Simulation summary

When B1 YSe is calculated with PET-OMat-S (machine-learned potential), the average volume per atom is 24.0 Å³/atom. Experimentally, YSe (Fm-3m) has a volume of 23.19 Å³/atom (diffraction). When Li$_{2}$CuFeF$_{7}$ (Imma) is calculated with PBE+U, the average volume per atom is 12.1 Å³/atom. When NaFe$_{3}$Ir$_{4}$O$_{12}$ (Immm) is calculated with PBE+U, the average volume per atom is 11.1 Å³/atom. When LaYLu$_{2}$O$_{6}$ (Pm) is calculated with PBE, the calculated E$_{g}$ is 3.54 eV. When MnTe (Cmcm) (+4.5% biaxial strain parallel to (001)) is calculated with PBEsol, the average volume per atom is 22.2 Å³/atom. Experiment gives unstrained MnTe (P63/mmc) a volume of 25.08 Å³/atom (diffraction). We ran PBEsol on V$_{2}$O$_{3}$ (R$\bar{3}$m) (under an applied pressure of 2 GPa) and found that its length of lattice vector a is 6.030 Å, its length of lattice vector c is 8.206 Å, its crystal density is 2.889 g/cc, its nearest-neighbor distance averaged over all atoms is 1.756 Å, its minimum first-shell distance around V is 1.756 Å and its maximum first-shell V–neighbour separation r$_{max}$ is 1.756 Å. Experiment gives V2O3 (corundum, R-3c) at ambient pressure a density of 4.87 g/cm³ (given as specific gravity). When KNaNb$_{2}$O$_{6}$ (R3m) ([0001], [1$\bar{1}$00] shear strain component = +1.2%) is calculated with PBE (remark: doubtful), the directional harmonic mean hole mass ⟨1/m$_{h}$*⟩⁻¹ is 1.651 m_0. When NbSTe (P$\bar{6}$m2) is calculated with LDA, the average DOS within approximately ±0.2 eV of the Fermi level is 1.129 states/eV per atom.